Computed values

hybrid DFT (HSE06) gives a neutral missing W atom (site 3 of 3) in NbW3Se6Te2 in #6 (24-atom simulation cell) (remark: doubtful: the cells may differ in a second way, such as a distortion that only some of them made, so their differences needn't come from the stated change) a D(E) averaged from about 0.4 eV below to about 0.4 eV above E_F of 0.280 states/eV per atom.

r²SCAN-L predicts that a neutral Zn-on-Hf antisite in Hf2CuZn6 in P-3m1 (27-atom cell, from the pure elements) (remark: doubtful: it includes the strain energy of another functional's geometry) has a ΔE_f of 1.21 eV.

r²SCAN+SOC gives a SrPtIn(001) slab in #198 (film 7.0 angstroms in thickness) a work function Φ of 3.72 eV.

MACE-MPA-0 (machine-learned potential) gives Sc6Cd5Si in Cmmm an incompressibility of 64 GPa.

DFT (r2SCAN) gives a neutral Pt vacancy (site 3 of 4) in La2MnPt9 in P4/mmm (24-atom cell) a D(E) averaged from about 0.4 eV below to about 0.4 eV above E_F of 0.609 states/eV per atom, a spin polarisation near the Fermi level of 3.74 %, a net spin magnetic moment per cell of 9.885 Bohr magnetons and a maximum atom-resolved spin moment of 4.144 Bohr magnetons.

r²SCAN+SOC gives Sc-site Zr in Sc2Hf2Co3 in #166 (substitution level 1/8) a substitutional energy of 0.19 eV.

DFT (r2SCAN) gives a (11-20) film of Pd2AsTe (around 8 angstroms thick, outermost tellurium swapped out for sulfur) a work function Φ of 5.10 eV.

PET-OMAD-S (machine-learned potential) gives Ta2NbC3 in #164 a volume of 11.0 Å3/atom.

PBEsol+DMFT predicts that a neutral missing N atom (site 2 of 2) in molybdenum nitride trichloride in #2 (40-atom simulation cell) has a maximum dynamically screened moment of a d shell in the paramagnetic state of 1.248 Bohr magnetons and a largest instantaneous d-electron local moment of 1.967 Bohr magnetons.

DFT (r2SCAN) predicts that Ba2SrAu3In9 in #42 has a mass per unit volume of 8.025 g/cm^3, a mean NN distance of 2.935 Å, an a of 6.729 Å, a lattice parameter b of 20.13 Å, a cell length c of 12.14 Å and a mean bond length at the Ba site for 16-fold coordination of 3.747 Å.

PET-OMat-S (machine-learned potential) predicts that a Fe2Rh6B(111) slab in #225 (film 13.4 angstroms in thickness) has a surface energy σ of 1.95 J/m².

hybrid DFT (HSE06) predicts that a Zr2TaSi2(100) slab in #127 (film 13.7 angstroms in thickness) has a work function Φ of 3.68 eV.

SG4 gives the (100) surface of LaRuGe3 in I4mm (6.6 Å film) a D(E) averaged from about 0.2 eV below to about 0.2 eV above E_F of 0.552 states/eV per atom.

r²SCAN+rVV10 gives Ge4SSe3 in Cmc21 an electron effective mass m* of 0.26 m₀.

PET-OMat-S (machine-learned potential) gives CaLa2As2 in P4/mbm an incompressibility of 53 GPa.

DFT (PBEsol) predicts that Ba2Ag4Sn2SeS5Te2 in #1 has a directional harmonic mean hole mass ⟨1/m_h*⟩⁻¹ of 0.478 m₀ and a BaAg2SnSe3Te–BaAg2SnS3Te mixing energy (P1 endmembers as reference) of 1.918 meV atom⁻¹.

hybrid DFT (HSE06) gives the (100) surface of YVO3 in Pnma (8.4 Å film) a calculated bandgap of 2.54 eV. When bulk YVO3 (orthorhombic perovskite, G-type spin and C-type orbital order, Pnma) is measured, the band gap is 1.5 eV (single crystal, 10 K, reflectivity with Kramers-Kronig analysis).

OFR2 gives a neutral C interstitial in Mo2N3 in Cm (30-atom cell) a calculated energy of the lowest unoccupied state relative to the highest occupied state of 0.000 eV.

r²SCAN+D4 predicts that a K2Hg2AsSb(11-20) slab in #156 (film 7.0 angstroms in thickness) has a calculated E_g^dir of 0.433 eV.

HSEsol gives a SrRuIrSi2(100) slab in #119 (film 8.3 angstroms in thickness) (remark: doubtful: it includes the strain energy of another functional's geometry) a surface energy σ of 2.07 J/m².

vdW-DF predicts that a (110) film of Ru2Co2NiSi10 (~9 Å thick, indexed on the ordered crystal's axes) has a work function Φ of 4.77 eV.

DFT (r2SCAN) predicts that a neutral Ga self-interstitial in Ba2AgGa4Ge3 in #115 (30-atom simulation cell) has a D(E) averaged from about 0.4 eV below to about 0.4 eV above E_F of 0.309 states/eV per atom.

DFT (PBEsol) predicts that Sc3Co2Zn in #123 has a ΔE_f of -0.37 eV per atom.

EV93 gives a neutral missing Cl atom in cesium uranyl chloride in #12 (36-atom simulation cell) a net spin magnetic moment per cell of 1.001 Bohr magnetons and a maximum atom-resolved spin moment of 0.567 Bohr magnetons.

TM gives a neutral Li interstitial in NbSn2S6 in R-3 (36-atom cell, from the pure elements) (remark: doubtful: it includes the strain energy of another functional's geometry) a ΔE_f of -2.43 eV.

r²SCAN+SOC gives SrZnIn3 in #42 a volume of 25.9 Å3/atom.

rev-vdW-DF2 gives a sheet of MgSn7O8 in Amm2 (1 layer) a cleavage energy of 0.38 J/m².

MACE-MPA-0 (machine-learned potential) predicts that Ag6NbSbSe6Te2 in #160 has a ΔE_f of -0.21 eV per atom.

PET-OMAD-S (machine-learned potential) predicts that W3Mo2Ge2Si8 in #12 has a volume of 13.6 Å3/atom.

HSE06+D3(BJ) gives Ca3Cu2O4Br2 in #139 a D(E) averaged from about 0.4 eV below to about 0.4 eV above E_F of 0.112 states/eV per atom.

DFT (PBEsol) predicts that a WRh3(311) slab in #221 (film 10.4 angstroms in thickness) has a D(E) averaged from about 0.2 eV below to about 0.2 eV above E_F of 0.890 states/eV per atom.

MVS predicts that Ta2W9Mo in I4/mmm has a D(E) averaged from about 0.4 eV below to about 0.4 eV above E_F of 0.340 states/eV per atom.